DFT results

TcAgF<sub>6</sub> in R-3 / DFT (PBEsol) / lowest optical phonon frequency at Γ (imaginary shown as negative): 78.59 cm⁻¹
Ni<sub>2</sub>B in I4/mcm / DFT (PBEsol) / D(E) averaged from about 0.2 eV below to about 0.2 eV above E<sub>F</sub>: 0.607 states/eV per atom
Mn<sub>2</sub>B<sub>2</sub>Si in Cmmm, (001) in-plane biaxial strain of -2.4%, no out-of-plane cell relaxation / PET-OMat-S (machine-learned potential) (remark: without LO-TO splitting) / top zone-centre optical mode: 930 cm⁻¹
SrNiSi in P4/nmm, +0.5% (001) biaxial strain / r2SCAN meta-GGA (remark: without LO-TO splitting) / top zone-centre optical mode: 355 cm⁻¹
Sn<sub>4</sub>Ge<sub>3</sub>PbSi<sub>2</sub> in R3m / PET-OMAD-S (machine-learned potential) / bulk modulus K: 50 GPa
Cd<sub>6</sub>SeTe<sub>3</sub>S<sub>2</sub> in C2 / r2SCAN meta-GGA (remark: doubtful: it includes the strain energy of another functional's geometry) / E<sub>f</sub>: -0.5 eV/atom
MnRhCoSi in F-43m / HISS / mean atomic volume: 12 A^3/atom
SiGe in Imm2, -2.4% biaxial strain in the (001) plane, other dimensions held / DFT (PBEsol) / ΔE vs. the undeformed cell: 15.44 meV atom⁻¹ / avg. in-plane stress (+ = tension): -4.818 GPa
α-V<sub>2</sub>O<sub>5</sub> / HSE06 hybrid DFT (remark: doubtful: it relaxed to a cell whose proportions differ from the given one's by over 8%) / calculated smallest valence-to-conduction band gap at the same k-point: 4.067 eV [experimental value: smallest direct gap 2.3 eV (powder, diffuse reflectance)]
Mg<sub>2</sub>CdZnTe<sub>4</sub> in P-4m2 / DFT (PBEsol) / E<sub>f</sub>: -0.6 eV/atom
YCuAl5 in P4/mmm / BLYP / mean atomic volume: 19 A^3/atom
YCoAl<sub>5</sub> in P4/mmm / r2SCAN meta-GGA / E<sub>f</sub>: -0.5 eV/atom